Simulation summary

* Nb2C in P-3m1: DFT (PBE) volume per atom 14 Å³/atom
* MgCd4Se5 in R3m, (11-20) face, thickness t = 6.5 Å: DFT (PBE) conduction band minimum below the vacuum level 4.1 eV
* BiSbTe3 in R3m, sheet, number of layers: 2: optB86b-vdW (remark: doubtful) conduction band minimum below the vacuum level 4.5 eV
* HfSi4C5 in I-4, (100) surface, 14.1 Å film: DFT (PBEsol) conduction band minimum below the vacuum level 5.0 eV
* YAuPb in F-43m, (110) face, thickness t = 14.3 Å: DFT (PBE) work function Φ 3.8 eV
* Co2CSe in Pmn21, (100) face, thickness t = 5.6 Å: PW91 (remark: doubtful: it includes the strain energy of another functional's geometry) γ_surf 0.8 J/m^2
* InAl3As4 in Amm2, neutral In vacancy, 32-atom cell: DFT (PBE) mean radial displacement of the defect's first coordination shell (positive outward) -0.251 Å, maximum host-atom displacement Δr_max 0.428 Å
* NaGeTaO5 in C2/c: DFT (PBE) volume per atom 13 Å³/atom [experiment: volume 12.84 Å³/atom (diffraction)]
* PbSe in Cmcm, sheet, number of layers: 2: rev-vdW-DF2 conduction band minimum below the vacuum level 3.6 eV [experiment: PbSe (Fm-3m): electron affinity 4.2 eV]
* ScBi2FeO6 in R3, substitutional Ti impurity at the Bi site (TiBi) (site 2 of 2), 1 out of 6: DFT (PBEsol) computed largest energy gap near the Fermi level 0.806 eV, computed HOMO-LUMO energy gap ΔE_HL 0.023 eV
* HfSnMoS6, sheet: DFT (PBE) (remark: doubtful: it includes the strain energy of another functional's geometry) alloy formation energy referenced to the corresponding HfSn2S6 and HfMo2S6 sheets 27.45 meV atom⁻¹
* CuScSe2 in I-42d: r2SCAN meta-GGA a 5.731 Å, unit-cell edge length c 11.82 Å
* MoGeSi in I4mm, (110) face, thickness t = 11.4 Å: DFT (PBE) work function Φ 4.3 eV
* K2ClBr in R-3m, (10-10) surface, 6.4 Å film: DFT-LDA E_vac − E_VBM 5.4 eV
* Hf2Al3 in Fdd2, (100) face, thickness t = 7.1 Å: DFT-LDA electronic density of states near the Fermi level (within about 0.2 eV) 0.826 states/eV per atom
* Fe2CoNi in P4/mmm: DFT-LDA volume per atom 11 Å³/atom